C4H8N2O3 in P2_1, #4 by MACE-MPA-0+D3(BJ) (machine-learned potential) -> volume 8.3 Å³ per atom [measured: volume 8.03 Å³/atom (90 K, diffraction)]
Sr2Au4AgSn3 in P-4m2, #115 by HSE -> volume 24.7 Å³ per atom
orthorhombic AgCNS by PET-MAD-S 1.6 (machine-learned potential) -> volume 20.3 Å³ per atom [measured: volume 20.16 Å³/atom (diffraction)]
Hg3WN4 in I-42m, +1% uniaxial strain along [001] by r²SCAN -> volume 16.2 Å³ per atom